Calculated properties

With PBE, we obtain for ordered MgGe0.5Si0.5N2 [No. 7] (-0.75% [010] uniaxial strain) a calculated Eg^dir of 3.573 eV. Calculations on InAlMgO4 [R3m] with r²SCAN+D3(BJ)-ATM yield a calculated Eg^dir of 3.267 eV. With HSE06@PBE, we obtain for ordered Mg0.5Cd0.5Se0.75Te0.25 [No. 8] (+2.4% isotropic strain within the (001) plane) a calculated Eg^dir of 1.750 eV. Calculations on ordered Mg0.125Cd0.25Zn0.625Se [No. 156] with MS2 yield a calculated Eg^dir of 1.254 eV. With PBEsol0, we obtain for SrCeO3 [No. 156] (-3% isotropic strain within the (0001) plane) a calculated Eg^dir of 4.436 eV. With PBEsol, we obtain for ordered Cd0.5Zn0.5Se [No. 186] (+3% (0001) biaxial strain, out-of-plane dimension fixed) a calculated Eg^dir of 0.552 eV. When unstrained Cd0.5Zn0.5Se (alloy, F-43m) is measured, the band gap is 2.1 eV (experimental value quoted from Adachi's 2009 compilation). With HSE06, we obtain for Na3PS4 [I-42m] a calculated Eg^dir of 4.069 eV. As measured, Na3PS4 (P-421c) has a band gap of 4.05 eV (powder, UV-vis diffuse reflectance). With PBE0@PBE, we obtain for LaLuAl2O6 [No. 164] (external pressure of 9 GPa) a calculated Eg^dir of 6.603 eV. With PBE0@PBE, we obtain for Sn2MgO3 [No. 129] a calculated Eg^dir of 3.230 eV. With PW91, we obtain for In2GaP3 [No. 119] a calculated Eg^dir of 0.812 eV. Calculations on a sheet of WMoS4 (-0.5% biaxial strain in its plane) with HSE06 yield a calculated Eg^dir of 2.301 eV. Calculations on BN [No. 194] (+2% isotropic strain within the (0001) plane) with GW (G0W0@PBE) yield a calculated Eg^dir of 5.077 eV. Experimentally, BN (hexagonal (h-BN), P63/mmc) has a smallest direct gap of 6.45 eV (film, doped, 300 K, photocurrent excitation spectroscopy). Calculations on In4GaAlAs5P [No. 8] with TPSS (remark: doubtful: the gap is so narrow that the bands may be crossed or inverted) yield a calculated Eg^dir of 0.092 eV. With GW (G0W0@PBE), we obtain for HfSnS2Se2 [No. 156] (+1.5% isotropic strain within the (0001) plane) a calculated Eg^dir of 1.936 eV. Calculations on 4H-SiC [No. 186] (+3% (0001) biaxial strain, out-of-plane dimension fixed) with HSE06@PBE yield a calculated Eg^dir of 4.262 eV. Measurements on unstrained SiC (cubic, F-43m) find a smallest direct gap of 6.0 eV (300 K). With GW (G0W0@PBEsol), we obtain for tetragonal PbTiO3 a calculated Eg^dir of 4.571 eV. Calculations on ordered Mg0.5Zn0.5Te [No. 160] (external pressure of 0.5 GPa) with PBE0@PBE yield a calculated Eg^dir of 2.948 eV. Calculations on BaSr2Sn3O6 [C2] (-3.6% biaxial strain in the (001) plane) with r2SCAN yield a calculated Eg^dir of 0.424 eV. Calculations on ordered In0.5Al1.5O3 [No. 8] (+1.6% isotropic strain within the (001) plane) with r2SCAN yield a calculated Eg^dir of 3.910 eV. Calculations on ordered HfGe0.5Si0.5O4 [No. 65] with HSE06@PBE yield a calculated Eg^dir of 3.464 eV. With LDA+U, we obtain for ordered Sr0.5Ca0.5Ti0.5Zr0.5O3 [No. 216] a calculated Eg^dir of 2.610 eV. With PBE+SOC, we obtain for a two-dimensional (2D) nanosheet of PtTe2 a calculated Eg^dir of 0.840 eV. Calculations on GeSi2O6 [No. 21] (+3% [001] uniaxial strain) with HSE06@PBE yield a calculated Eg^dir of 6.469 eV. With HSE06@PBE, we obtain for orthorhombic tridymite (SiO2) [No. 20] (+4.5% [010] uniaxial strain) a calculated Eg^dir of 7.332 eV. When unstrained SiO2 (P42/mnm) is measured, the optical gap is 8.75 eV (single crystal, 290 K, optical absorption threshold).